Calculated properties

As measured, HgS (cinnabar, P3121) has a refractive index of 2.854 (at 589 nm). With LDA, we obtain for HgS (P6₃/mmc, No. 194) an optical reflectivity at a wavelength of 589 nm of 28.67 %, a n at 589 nm of 2.957, an extinction coefficient k at 589 nm of 0.960, a n at 193 nm of 1.729 and an extinction coefficient k at 193 nm of 1.776.
Calculations on Al₂Fe₃Si (P3̄m1, No. 164) ((0001) biaxial strain, ε = +1%) with PBEsol yield an out-of-plane strain ε⊥ for the (0001) orientation of -0.489 %.
Measurements on unstrained Ag3AsS4 (Pmn21) find a volume of 22.33 Å³/atom (diffraction). Calculations on Ag₃AsS₄ (Pmn2₁, No. 31) ((100) biaxial strain, ε = +1%) with PBEsol yield a cell volume per atom of 21.9 Å^3/atom.
With optPBE-vdW, we obtain for Mg4SeSTe2 (Aem2) a directionally averaged hole effective mass (harmonic mean) of 0.747 m0, a GH of 15.47 GPa, an aggregate Young's modulus Y (VRH) of 41.31 GPa, a Hill-averaged Poisson ratio of 0.335 and a polycrystalline P-wave velocity of 4.358 km s⁻¹.
Calculations on Sr2CrTaO6 (Fm-3m) (spins ferromagnetic) with HSE06 yield a highest spin magnetic moment among all atomic sites of 2.802 Bohr magnetons.
Calculations on NiIr₈ (I4/mmm, No. 139) with r²SCAN (remark: doubtful: two programs disagree under PBEsol) yield an extinction coefficient k at 589 nm of 5.748 and an extinction coefficient k at 193 nm of 2.019.
With PBEsol, we obtain for InYAl2N4 (P3m1) (+3% biaxial strain in the (0001) plane) (remark: without LO-TO splitting) a highest optical phonon frequency at Γ of 748 cm-1.
With EAM (force field), we obtain for Pt₇Fe₂ (P3̄1m, No. 162) a lowest zone-center optical phonon frequency (negative if imaginary) of 65.74 cm-1.
With SevenNet-l3i5 (machine-learned potential), we obtain for BiIn₂IrO₈ (Cmmm, No. 65) ((001) biaxial strain, ε = +0.8%) an E_strain of 1.269 meV/atom and an average in-plane stress (tensile positive) of 1.902 GPa.
With r²SCAN, we obtain for CaCu2Ga (R-3m) an elastic constant C13 of 17.73 GPa, an elastic constant C33 of 90.03 GPa, an elastic constant C44 of 15.49 GPa, a Hill-averaged Poisson ratio of 0.277, a polycrystalline P-wave velocity of 4.553 km s⁻¹ and a transverse wave speed cT in a polycrystalline solid of 2.528 km s⁻¹.
Calculations on Pb3Au2Zn2P4 (P-3m1) with PBEsol yield a cell volume per atom of 21.1 Å^3/atom.
Calculations on BiPd₂Y (Pm3̄m, No. 221) with WC (remark: doubtful) yield a mean density of states in a window of roughly ±0.4 eV centred on EF of 0.370 states/eV per atom.
Calculations on CaSO (Imm2) with MS1 yield a me* of 0.51 m0.
With PBEsol, we obtain for Pb₂GeO₄ (I4/mmm, No. 139) an E_f of -1.32 eV atom⁻¹.
Calculations on Li₈Pt (I4/mmm, No. 139) with PBEsol yield a mean density of states in a window of roughly ±0.2 eV centred on EF of 0.398 states/eV per atom.
Calculations on FeCoZn (P3m1) with PET-OMat-S (machine-learned potential) yield a cell volume per atom of 11.9 Å^3/atom.
With GW (G0W0 from r2SCAN), we obtain for ordered InTe₀.₅Se₀.₅ (P6̄m2, No. 187) a calculated bandgap energy of 0.91 eV.
Calculations on SnNi₂La₂SiP₂ (P4mm, No. 99) with WC yield an E_f of -0.84 eV atom⁻¹.
With HSE06, we obtain for Li2SiSO6 (R3) a crystal density of 3.386 g/cm3, an avg. NN distance rNN of 1.726 Å, a unit-cell edge length a of 4.543 Å, a unit-cell edge length c of 13.99 Å and an average distance from the S site to its 6 nearest neighbors of 1.661 Å.
Calculations on CoFeNd₂O₆ (P4/mmm, No. 123) (under 15 GPa pressure) with PBEsol yield a (V − V0)/V0 of -6.468 %.
With mBJ, we obtain for ordered CdSe₀.₇₅Te₀.₂₅ (Cm, No. 8) ((100) biaxial strain, ε = +2.4%) a calculated lowest direct bandgap of 1.658 eV.
Calculations on VZr₃S₂Se₆ (P3m1, No. 156) with r2SCAN+rVV10 (remark: doubtful: it includes the strain energy of another functional's geometry) yield an E_f of -1.41 eV atom⁻¹.
Calculations on Pt₂Nb (Immm, No. 71) with r²SCAN yield an E_f of -0.77 eV atom⁻¹.
Calculations on Cu₃Co₄ (I4/mmm, No. 139) with r²SCAN yield a mean density of states in a window of roughly ±0.2 eV centred on EF of 0.664 states/eV per atom, a spin polarization P close to the Fermi level of -61.08 %, a GH of 77.22 GPa, an aggregate Young's modulus Y (VRH) of 202.8 GPa, an elastic constant C11 of 318.1 GPa and an elastic constant C12 of 87.29 GPa.